* Sc2InAlO6 (space group R3): r2SCAN+D3(BJ)-ATM average ε∞ 4.095, polarization-averaged long-wavelength refractive index 2.023, birefringence Δn (ne − no) -0.053
* β-Fe2PO5 (space group I41/amd), +1% uniaxial deformation along [110]: PET-OMat-S (machine-learned potential) strain energy Es 0.631 meV/atom, uniaxial stress (+ tensile, − compressive) 1.734 GPa
* Fe1 Mn1 Ni1 Pt1 (space group Pmmm), +1.6% uniaxial deformation along [100]: SevenNet-l3i5 (machine-learned potential) cell volume per atom 12.7 Å^3/atom
* Al1 Ga2 N3 (space group Cm), -1.5% (001) biaxial strain: HSE06@PBE calculated Eg (direct) 4.007 eV [measured: Al1 Ga2 N3 (alloy, P63mc): band gap 4.09 eV (film, photoluminescence peak)]
* C1 Ge1 Si6 (space group Cm), -1.2% (100) biaxial strain: DFT-r2SCAN cell volume per atom 17.8 Å^3/atom
* ordered MoSe0.5Te1.5 (space group P3m1): DFT (LDA) cell volume per atom 22.5 Å^3/atom
* cubic BaTiO3, [001]–[110] shear strain: +1.8%: CHGNet 0.3.0 (machine-learned potential) strain energy Es 1.234 meV/atom, shear stress τ 1.687 GPa
* Al1 Co1 Ir1 Ti1 (space group Pmmm): DFT-PBEsol crystallographic density Dx 10.27 g/cm³, mean nearest-neighbour (NN) spacing 2.566 angstrom, unit-cell edge length a 2.972 angstrom, lattice parameter b 4.183 angstrom, lattice parameter c 4.238 angstrom, average distance from the Ir site to its 8 nearest neighbors 2.577 angstrom
* LiCoF4 (space group P21/c), -2% uniaxial strain along [100]: DFT-PBE (remark: not the ground state; doubtful: the gap is so narrow that the bands may be inverted) mh* (harmonic average over directions) 6.967 m_0
* C1 Pb9 (space group I-4): DFT-r2SCAN DOS near EF (about ±0.2 eV) 0.548 states/eV per atom
* Co6 Mo1 Ta1 (space group P4/mmm): WC formation energy -0.16 eV atom⁻¹
* BaSrHf2O6 (space group Cmmm): SevenNet-0 (machine-learned potential) cell volume per atom 14.5 Å^3/atom